Calculated properties

Formula  Symmetry  Theory  Theoretical band gap at 300 K [eV]  observed
K2S  Fm-3m  HSE06's gap, shifted by Allen-Heine-Cardona theory (PBEsol) and a learned potential's expansion (of a structure that only it relaxed)  2.89  -
half-Heusler LiMgP  -  HSE06's gap, shifted by Allen-Heine-Cardona theory (PBEsol) and a learned potential's expansion (of a structure that only it relaxed)  2.04  band gap 2.43 eV (optical)